Calculated properties

formula & space group & system & functional & remark & result & experimental value \\
\hline
Ge2SSeTe2 & C2/m, monoclinic & - & DFT-PBEsol & - & density of states within about 0.4 eV of the Fermi energy 0.359 states/eV per atom & - \\
ζ-FeZn13 & - & (001)-plane biaxial strain: +0.5% & AM05 & - & computed energy band gap 0.00 eV & - \\
TlNbSe2Te2 & P-6m2, hexagonal & - & DFT (LDA) & doubtful: it includes the strain energy of another functional's geometry & heat of formation -0.11 eV atom⁻¹ & - \\
LiSbTe2 & R-3m, rhombohedral & - & PBE0@PBE & - & computed energy band gap 1.59 eV & - \\
wurtzite indium arsenide & - & - & DFT (LDA) & - & average volume per atom 27.8 A^3/atom & InAs (F-43m): volume = 27.79 Å³/atom (diffraction) \\
Bi2Se2ICl & Pmn21, orthorhombic & - & r2SCAN+D3(BJ) & - & heat of formation -0.69 eV atom⁻¹ & - \\
SbGaNAs & P3m1 & - & DFT (r2SCAN) & - & density of states within about 0.2 eV of the Fermi energy 0.295 states/eV per atom & - \\
manganese cobalt boride (MnCoB2) & I-4m2, tetragonal & - & AM05 & - & net spin moment 0.36 Bohr magnetons per atom & Co0.5Mn0.5B (alloy, Pnma): saturation moment per atom = 0.4245 μB (VSM) \\